Crystal & Symmetry & Case & Theory & Remark & Result & lab value \\
\hline
Ba2HgBi2 & Ibam & - & PBEsol & - & formation energy -0.77 eV atom⁻¹ & - \\
Y4SnAsS2 & P2/m & - & PBEsol & - & near-Fermi-level density of states (DOS, window half-width ≈ 0.2 eV) 0.359 states/eV per atom; VRH shear modulus G 46.19 GPa; Hill Young's modulus EH 116.2 GPa; VRH Poisson's ratio 0.258; longitudinal wave speed cL in a polycrystal 5.094 km/s; shear sound speed (polycrystalline) 2.909 km/s & - \\
ordered Pd5Se0.5S3.5 & P1 & -1% uniaxial strain along [010] & PBEsol & - & mean atomic volume 16.5 Å³/atom & - \\
CoRh6Pt & P4/mmm & - & PBEsol & - & formation energy 0.02 eV atom⁻¹ & - \\
CaLaGdCu6 & P6/mmm & - & HSE06 & - & computed bandgap 0.00 eV & - \\
Pb2Cd4Se3Te3 & Cm & at 4.5 GPa & PBEsol+D3(BJ) & - & directionally averaged hole effective mass (harmonic mean) 0.604 mₑ & - \\
MoPtGa & Cmmm & +1% uniaxial strain along [100] & HSE06 & doubtful: it relaxed to a cell whose proportions differ from the given one's by over 8% & computed bandgap 0.00 eV & - \\
β-TaRu & - & - & AM05+SOC & - & mean atomic volume 15.4 Å³/atom & volume 16.19 Å³/atom (diffraction) \\
C3Cl3N3 & C2/c & - & SevenNet-0+D3(BJ) (machine-learned potential) & - & formation energy -0.12 eV atom⁻¹ & - \\
Co4Pd3Pt2 & C2/m & on the lattice of Co4Pd3Ni2 & HSE06 & - & near-Fermi-level density of states (DOS, window half-width ≈ 0.2 eV) 0.309 states/eV per atom; spin polarization P close to the Fermi level -32.82 %; maximum atom-resolved spin moment 2.304 μ_B & - \\
HfSn2Te6 & C2/m & - & r²SCAN+D3(BJ) & - & shortest Sn–neighbor distance in the first coordination shell 2.918 Å; first-shell Sn bond distance (max.) 3.029 Å & - \\
TaAsP & P2/c & -0.8% uniaxial strain along [010] & PET-MAD-S 1.6 (machine-learned potential) & - & mean atomic volume 16.9 Å³/atom & - \\
IrPtNiGa & P4/nmm & - & MACE-MPA-0 (machine-learned potential) & - & VRH shear modulus G 67.83 GPa; Hill Young's modulus EH 184.6 GPa; elastic stiffness constant C11 298.8 GPa; elastic stiffness constant C12 177.4 GPa; elastic stiffness constant C13 196.6 GPa; elastic stiffness constant C33 252.1 GPa & - \\
ZrFeRh4 & F-43m & - & r²SCAN & - & computed bandgap 0.00 eV & - \\
Hf2SnTe6 & C2/m & - & BEEF-vdW & - & computed bandgap 0.00 eV & - \\
La4As2SbBi & P2/m & -2.4% uniaxial strain along [100] & r²SCAN & - & mean atomic volume 32.4 Å³/atom & - \\
1T-Sc2CCl2 & - & - & rev-vdW-DF2 & - & electron effective mass m* 0.52 mₑ & - \\
InSbSe2 & R-3m & - & PBEsol & - & elastic stiffness constant C44 40.95 GPa; VRH Poisson's ratio 0.292; longitudinal wave speed cL in a polycrystal 3.482 km/s; shear sound speed (polycrystalline) 1.889 km/s; θD^el 211.5 K & - \\
Y4Hf3 & I4/mmm & +2% biaxial strain in the (001) plane & HSE06 & - & strain energy 6.077 meV/atom; mean biaxial stress (tension positive) 1.386 GPa & - \\
ordered CsAl0.5Ga0.5C2O6 & P-1 & - & evGW0@r²SCAN & - & computed minimum direct band gap 7.289 eV & - \\
dibismuth triselenide (Bi2Se3) & P31c & +2% biaxial strain in the (10-10) plane, other dimensions held & r²SCAN & - & mean NN distance 2.703 Å; shortest Se–neighbor distance in the first coordination shell 2.676 Å; first-shell Se bond distance (max.) 3.111 Å & - \\
ordered Sc2AgIn0.5Al0.5 & R-3m & - & PET-OMat-S (machine-learned potential) & without LO-TO splitting & highest phonon wavenumber at q = 0 (without LO–TO splitting) 263 1/cm & - \\
Ta3Ru4Ti & I4/mmm & - & PBEsol & - & frequency of the lowest Γ-point optical mode (negative values denote imaginary frequencies) 101.6 1/cm & - \\
PtSi4 & Ccce & at 2.5 GPa & r²SCAN & - & near-Fermi-level density of states (DOS, window half-width ≈ 0.2 eV) 0.086 states/eV per atom & - \\